Simulation summary

compound & space group & system & method & calculated bandgap [eV] & observed \\
\hline
InBN$_2$ & P$\bar{4}$m2 & -3% isotropic strain within the (001) plane & HSE06@PBE & 1.88 & - \\
Zr$_2$N$_2$S & P$\bar{3}$m1 & at 4 GPa & PBEsol & 0.54 & Zr2N2S (P63/mmc): optical gap 2.9 eV (film, nanostructure, 99 nm, ellipsometry) \\